At the TASK level, a slab cut parallel to the (0001) plane of lithium metal (~15 Å thick) shows a work function φ of 3.10 eV. At the HSE level, the neutral point defect Vac_Pt (next to 4 Hf and 8 Pt) in Pt6HfSc (space group #123) (relative to the pure elements, supercell of 32 atoms) (remark: doubtful: it includes the strain energy of another functional's geometry) shows an E_form of 2.42 eV. At the r2SCAN+D3(BJ)-ATM level, sodium peroxide (110) (space group #64) (8.6 Å thick film) shows a surface energy per unit area of 0.76 J m⁻². According to HSE, GaCu3Ca2 (space group #194) (remark: doubtful: it includes the strain energy of another functional's geometry) has a formation enthalpy of -0.21 eV atom⁻¹. According to r²SCAN, the (110) surface of Sc2HfIr3 (space group P4/mmm) (4.4 Å film) (remark: doubtful) has a density of states N(E) averaged over approximately E_F ± 0.2 eV of 0.607 states/eV per atom. According to GGA-PBEsol, the point defect B_Be in CdBeSe2 (space group #31) (1 of 8 replaced) has a calculated largest gap near E_F of 1.108 eV and a calculated E_gap (HOMO-LUMO) of 0.000 eV. According to r2SCAN+rVV10, the point defect Re_Ge in CuAl2-type iron digermanide (1 of 16 replaced) has a density of states N(E) averaged over approximately E_F ± 0.4 eV of 0.431 states/eV per atom, a spin polarization P close to the Fermi level of -1.83 %, a total spin moment per cell of 14.63 Bohr magnetons and a highest spin magnetic moment among all atomic sites of 2.044 Bohr magnetons. According to r2SCAN+D3(BJ), the point defect Sn_Nb in NbLaBa2O6 (space group #12) (dopant: Sn, 25%) has a total spin moment per cell of 1 Bohr magnetons and a highest spin magnetic moment among all atomic sites of 0.112 Bohr magnetons. At the GGA-PBEsol level, a neutral Te vacancy (site 2 of 2) in Mn2TiCrTe6 (space group R3) (30-atom cell, from the pure elements) shows an E_form of 2.22 eV. At the HSE level, calcium hexafluorotitanate (space group #225) shows a cell length a of 8.255 Å, a ρ_calc of 2.384 g/cm³, a mean nearest-neighbour distance of 1.914 Å and a minimum distance between any two atoms of 1.864 Å. Experiment gives Ti3Sr4O10 (I4/mmm) a band gap of 3.39 eV (film, 49.3 nm, in the basal plane, ellipsometry and reflectivity). According to r²SCAN, the point defect Y_Sr (9-fold site) in Ti3Sr4O10 (space group #139) (dopant: Y, 12.5%) (remark: doubtful) has a calculated largest gap near E_F of 2.437 eV. At the GGA-PBEsol level, NiBa2Ge (space group #160) shows a density of states N(E) averaged over approximately E_F ± 0.4 eV of 0.843 states/eV per atom. According to HSE06+D3, TiHf3S2Se6 (space group #12) has a mean spacing of neighbouring layers of 6.249 Å. At the r²SCAN level, GaRhMg2 (space group #194) shows a cell length a of 4.312 Å and a lattice parameter c of 8.687 Å. At the AM05 level, AuZrGe2 (space group #129) shows a density of states N(E) averaged over approximately E_F ± 0.4 eV of 0.454 states/eV per atom. According to HSE, the point defect La_Ca in Pd6YCa (space group #123) (1 of 4 replaced) has a density of states N(E) averaged over approximately E_F ± 0.4 eV of 0.309 states/eV per atom.